Computed values

Task: estimate the HSE06 result for Rb$_{2}$Zn$_{3}$Sn$_{2}$S$_{8}$ (Cccm).
Answer: calculated energy gap 2.95 eV

Q: What does HSE06 give for SrSiN$_{2}$ (P2$_{1}$/c)?
A: The calculated energy gap is 4.08 eV.
In the lab, it shows an optical gap of 4.2 eV (roughly, at an unstated temperature).

Q: What does r2SCAN+rVV10 give for LiVO$_{2}$(OH)$_{2}$ (P2$_{1}$)?
A: The calculated energy gap is 3.99 eV.

Q: What does r²SCAN give for IrIn2 (Fddd)?
A: The calculated energy gap is 0.00 eV.

Q: What does r2SCAN+rVV10 give for CsSc$_{8}$Si$_{2}$Te$_{8}$ (P2/m)?
A: The calculated energy gap is 0.00 eV.

Q: What does HSE06 give for Nb$_{2}$S$_{5}$ (P321)?
A: The calculated energy gap is 1.84 eV.

Task: estimate the HSE06 result for HfTi$_{2}$Sn$_{3}$B$_{2}$O$_{9}$N$_{2}$ (P312).
Answer: calculated energy gap 2.51 eV

Task: estimate the an optimally tuned hybrid with spin-orbit coupling result for MgCd$_{3}$S$_{4}$ (Pmn2$_{1}$).
Answer: calculated energy gap 3.44 eV

Task: estimate the HSE06 result for Ca$_{4}$Bi$_{9}$CdSbO$_{30}$ (P3).
Answer: calculated energy gap 2.39 eV

Task: estimate the r2SCAN+rVV10 result for TbMgAlTe4 (Pnma) (remark: 4f levels left out).
Answer: calculated energy gap 1.50 eV

Task: estimate the DD-RSH-CAM with spin-orbit coupling result for LiCuMgSe$_{2}$ (P3m1).
Answer: calculated energy gap 2.75 eV

Q: What does r2SCAN+rVV10 give for RbInTeSe (Ima2)?
A: The calculated energy gap is 1.95 eV.

Q: What does HSE06 give for In2GeS2 (P-3m1)?
A: The calculated energy gap is 1.02 eV.

Q: What does r²SCAN give for LiZnGaAs2 (P-4m2)?
A: The calculated energy gap is 0.74 eV.

Q: What does PBEsol give for TaWAu (P4/nmm)?
A: The calculated energy gap is 0.00 eV.

Q: What does r²SCAN give for Ca2Ru2Al2B (I4/mmm)?
A: The calculated energy gap is 0.00 eV.